First-principles data

NiAs-type PtSb [P6₃/mmc, hexagonal], -1% biaxial strain in the (0001) plane | r2SCAN | volume 20.7 Å³/atom; vs experiment: unstrained PtSb (P63/mmc): volume 20.20 Å³/atom (diffraction)
Ga₂ScBN₄ [P6̄m2, hexagonal] | rev-vdW-DF2 | formation energy 0.02 eV/atom
W₂CuAl₅ [P4/mmm, tetragonal] | PET-MAD-S 1.6 (machine-learned potential) | formation energy -0.16 eV/atom
In₂Al₂GaAs₅ [C2, monoclinic] | PET-OMat-S (machine-learned potential) | volume 25.8 Å³/atom
MnFeNi₆ [P4/mmm, tetragonal] | BLYP | net magnetic moment 1.25 μB/atom
pyrite-type OsSe₂ | PET-OMAD-S (machine-learned potential) | volume 17.4 Å³/atom; vs experiment: volume 17.52 Å³/atom (diffraction)
LuFe₆Ge₃Si₃ [P6̄m2, hexagonal], +2.4% uniaxial strain along [0001] | PBEsol | mean transverse strain -0.455 %
R8 Si | Tersoff (force field) | bulk modulus 91 GPa; vs experiment: bulk modulus 108 GPa (Si-XII (r8), pressure derivative fixed at 5, compression)
AuNiPdSn [P3m1, trigonal] | PBE | volume 18.9 Å³/atom
Mo₂SSe₂Te [P3m1, trigonal], +1.5% biaxial strain in the (0001) plane | HSE06@PBE | calculated band gap 0.78 eV
3R-CuRhO₂, +0.8% uniaxial strain along [1-100] | r2SCAN (remark: doubtful) | hole mass (harmonic mean over directions) 2.063 m_e
Ca3Zr2O7 [I4/mmm] | rigid-ion Morse (force field) | volume 14.3 Å³/atom